DFT results

crystal & symmetry & method & result & observed \\
\hline
BaO4Pu & Pbcm, orthorhombic & r2SCAN+U & magnetic moment at the Pu site 1.87 μB & - \\
Mo3Ti5 & Pmm2, orthorhombic & DFT (r2SCAN) & E_f -0.04 eV per atom & - \\
CsGaCr2O8 & P-3m1 & r2SCAN shifted to the HSE06 gap & absorption threshold for vertical transitions at α = 1 μm⁻¹ 4.04 eV; calculated absorption onset energy minus bandgap 0.17 eV; absorption threshold for vertical transitions at α = 10 μm⁻¹ 4.16 eV; optical absorption coefficient for vertical transitions at a wavelength of 589 nm 0.00 per μm; ideal PCE at 0.5 μm absorber thickness (direct transitions only) 0.0 % & - \\
As4Hf3Ni2Rh2 & Pm, monoclinic & DFT (r2SCAN) & E_f -0.84 eV per atom & - \\
GaMgPtRu & F-43m, cubic & DFT (r2SCAN) & interband ε2 at 3 eV 9.0; interband ε2 at 5 eV 6.5 & - \\
F3KNO3Sb & Pbca, orthorhombic & DFT (r2SCAN) & minimum N–O interatomic distance 1.24 Å; minimum Sb–F interatomic distance 1.95 Å; minimum K–F interatomic distance 2.70 Å & - \\
F5In3O2 & Pnma, orthorhombic & DFT (r2SCAN) & pressure derivative of the band gap 42.0 meV/GPa; calculated band-gap deformation potential dE_g/d ln V -5.09 eV; calculated aV (lowest direct gap) -5.18 eV; bulk modulus 121 GPa & - \\
I2Po2Th & C2/m, monoclinic & r2SCAN+rVV10 & calculated smallest valence-to-conduction band separation at the same k-point 0.52 eV; bandgap calculated with spin–orbit coupling (SOC) 0.26 eV & - \\
Hf4MgS8 & C2/m, monoclinic & DFT (r2SCAN) & unscreened Drude plasma energy 3.25 eV; minimum principal-axis bare plasma energy ħω_p,min 0.75 eV; lowest plasmon energy 1.52 eV; above-plasmon transparency window width 1.09 eV; absorptance averaged over the solar spectrum in the opaque limit 65 %; VLT (10 nm film) 86 % & - \\
As2MnW & Pmn21, orthorhombic & DFT (r2SCAN) & unscreened plasma frequency 1.84 eV; rms Fermi velocity ⟨v_F²⟩^(1/2) 2.87 ×10⁵ m/s; figure of merit ρ0λ 43.9 ×10⁻¹⁶ Ω m²; smallest principal plasma frequency 1.75 eV; max. plasma freq. 1.95 eV; electrical resistivity times electron mean free path (ρ·λ) for transport along the best axis 40.6 ×10⁻¹⁶ Ω m² & - \\
As2GeRb2Se6 & P-3, trigonal & hybrid DFT (HSE06) & calculated smallest valence-to-conduction band separation at the same k-point 1.16 eV; bandgap calculated with spin–orbit coupling (SOC) 0.90 eV & - \\
Lu2Zr2O7 & C2/m & DFT (r2SCAN) & magnitude of e²qQ/h at the Zr site 22.1 MHz; highest-frequency Zr NQR line 6.29 MHz & - \\
B2MgO4 & C2/c, monoclinic & DFT (r2SCAN) & mean Bader basin volume V_Bader of Mg 4.7 Å³; mean Bader basin volume V_Bader of B 1.2 Å³; mean Bader basin volume V_Bader of O 11.9 Å³ & - \\
Pt2RhSi & Fmmm & DFT (r2SCAN) & spectral reflectance R(λ) at 450 nm 57 %; spectral reflectance R(λ) at 550 nm 57 %; spectral reflectance R(λ) at 633 nm 58 %; spectral reflectance R(λ) at 650 nm 58 % & - \\
MoO3-II & P21/m, monoclinic & GW (G₀W₀@r2SCAN) & calculated smallest valence-to-conduction band separation at the same k-point 4.61 eV; quasiparticle renormalization factor Z at the VBM 0.73; QP weight at the CBM 0.77; bandgap calculated with spin–orbit coupling (SOC) 3.67 eV; calculated minimum direct band gap with spin-orbit coupling 4.61 eV & MoO3 (orthorhombic alpha-MoO3, Pnma): smallest direct gap 3.2 eV (nanostructure, diffuse reflectance spectroscopy), band gap 3.2 eV \\
MgTiZn2 & P4/mmm, tetragonal & DFT (r2SCAN) & bulk resistivity times mean free path along the axis where the product is largest 18.3 ×10⁻¹⁶ Ω m²; spin polarisation of the current -37 % & - \\